{"formula": "Mg3O4Zn", "sg": "No. 11", "case": "P replacing O (PO) (next to 3 Mg and 3 Zn), 1 in 16", "xc": "GGA-PBE", "remark": "doubtful", "net spin magnetic moment per cell [μ_B]": 0.249, "maximum spin magnetic moment on a single atom [μ_B]": 0.063}
{"formula": "Pb3S2Se", "sg": "P-3m1", "case": "(11-20) surface, 8.4 Å film", "xc": "LAK", "conduction band minimum below the vacuum level [eV]": 3.1}
{"formula": "GaInSe2", "sg": "No. 160", "case": "free-standing 2D crystal, 2 layers", "xc": "HSE06@PBE", "remark": "doubtful", "conduction band minimum below the vacuum level [eV]": 4.4}
{"formula": "BaCoMnGe2", "sg": "Fdd2", "case": "(010) surface, 8.0 Å film", "xc": "GGA-PBE", "remark": "doubtful", "net spin moment [μB/atom]": 0.6}
{"formula": "AlSc3", "sg": "No. 221", "xc": "LDA", "remark": "doubtful: it includes the strain energy of another functional's geometry", "formation enthalpy [eV atom⁻¹]": -0.3}
{"formula": "Co2P", "sg": "Pnma", "xc": "GGA-PBEsol", "average volume per atom [A^3/atom]": 10, "expt.": "volume = 10.92 Å³/atom (diffraction)"}
{"formula": "GeSi3Sn", "sg": "No. 160", "case": "In replacing Sn (InSn) (site 2 of 2), 1 in 6", "xc": "LDA", "DOS within ~0.4 eV of EF [states/eV per atom]": 0.088}
{"formula": "Cd2MgO4Zn", "sg": "No. 156", "xc": "GGA-PBEsol", "remark": "without LO-TO splitting", "highest Γ-point phonon frequency [1/cm]": 575}